{"formula": "GeSe", "sg": "Cmcm", "xc": "Boltzmann equation in r2SCAN+D4", "coherence fraction κC/(κP + κC) at 300 K from r2SCAN BTE calculations [%]": 1.40, "average frequency-normalised phonon linewidth at 300 K (Boltzmann transport, r2SCAN) [%]": 1.66}
{"formula": "Ba₂LaBiO₆", "sg": "C2/m, No. 12", "xc": "HSE", "cell volume per atom [Å³/atom]": 17}
{"formula": "YInO3", "sg": "Pnma", "xc": "HSE", "computed band gap Eg [eV]": 4.3, "experimental value": "YInO3 (P63cm): band gap 3.8 eV (powder, diffuse reflectance edge)"}
{"formula": "rubidium perchlorate(2 1 0)", "sg": "Pnma, No. 62", "xc": "r2SCAN+rVV10", "VBM depth below vacuum [eV]": 7.6}
{"formula": "RbSbBrF₃", "sg": "P-1, No. 2", "xc": "HSE06+D3", "computed band gap Eg [eV]": 4.8}
{"formula": "Zn3ScAlO6", "sg": "R3m", "xc": "first-order quasi-harmonic phonons in HSE06 (with r2SCAN's k-mesh correction)", "fraction of the positive contribution to thermal expansion canceled by modes with negative Grüneisen parameters at 300 K (HSE06) [%]": 8}
{"formula": "potassium trisulfide", "sg": "Cmc2₁, No. 36", "xc": "r2SCAN, from the elastic constants", "longitudinal elastic wave velocity of the polycrystalline aggregate [km/s]": 3.95, "shear-wave speed in the polycrystal [km/s]": 2.24, "Debye temperature (TD) derived from the elastic tensor [K]": 245}
{"formula": "ordered Zr₀.₁₂₅Ti₀.₈₇₅N", "sg": "Fm-3m, No. 225", "xc": "linear response in r2SCAN", "λ": 0.81}